[DFT-r2SCAN] lanthanum vanadite (#74): largest atomic moment = 1.44 μB, magnetisation = 0.00 T, lead of parallel spins over the best other order = -38 meV per magnetic atom; vs experiment: LaVO3 (distorted perovskite, Pnma): ordered moment = 1.3 μB (for V, neutron scattering)
[r²SCAN+U] Sr2CoMoO6 (Fm-3m): largest atomic moment = 2.61 μB, magnetisation = 0.00 T, lead of parallel spins over the best other order = -14 meV per magnetic atom
[DFT-r2SCAN] La3NiO6 (#10) (remark: the magnetic order is undecided): largest atomic moment = 0.76 μB, magnetisation = 0.08 T, lead of parallel spins over the best other order = 0.0 meV per magnetic atom
[DFT-HSE06] Ni7In2Si8O26 (#1): largest atomic moment = 1.72 μB, magnetisation = 0.16 T, lead of parallel spins over the best other order = 0.0 meV per magnetic atom
[DFT-r2SCAN] VReNi3Si (#160): largest atomic moment = 0.34 μB, magnetisation = 0.20 T, size of the spin polarisation at Fermi level = 3 %, lead of parallel spins over the best other order = 1 meV per magnetic atom
[DFT-r2SCAN] vanadyl difluoride (#9): largest atomic moment = 0.72 μB, magnetisation = 0.00 T, lead of parallel spins over the best other order = -7 meV per magnetic atom
[DFT-r2SCAN] copper iron sulfide (#2): largest atomic moment = 3.25 μB, magnetisation = 0.00 T, lead of parallel spins over the best other order = -349.9 meV per magnetic atom; vs experiment: CuFeS2 (chalcopyrite, I-42d): ordered moment = 3.8 μB (for Fe)
[DFT-r2SCAN] LiMnNiSi (#216): largest atomic moment = 3.64 μB, magnetisation = 1.00 T, size of the spin polarisation at Fermi level = 100 %, lead of parallel spins over the best other order = 245.1 meV per magnetic atom
[DFT-r2SCAN] BaFe2O2S2 (#69): largest atomic moment = 3.26 μB, magnetisation = 0.00 T, lead of parallel spins over the best other order = -487 meV per magnetic atom
[DFT-r2SCAN] LaTiRuO6 (#84): largest atomic moment = 1.41 μB, magnetisation = 0.00 T, lead of parallel spins over the best other order = -129 meV per magnetic atom
[r²SCAN+rVV10] U2O3Cl4 (C2/m): largest atomic moment = 0.90 μB, magnetisation = 0.00 T, lead of parallel spins over the best other order = -11 meV per magnetic atom
[r²SCAN+rVV10] Mn2SbF7 (#8): largest atomic moment = 4.25 μB, magnetisation = 0.00 T, lead of parallel spins over the best other order = -26 meV per magnetic atom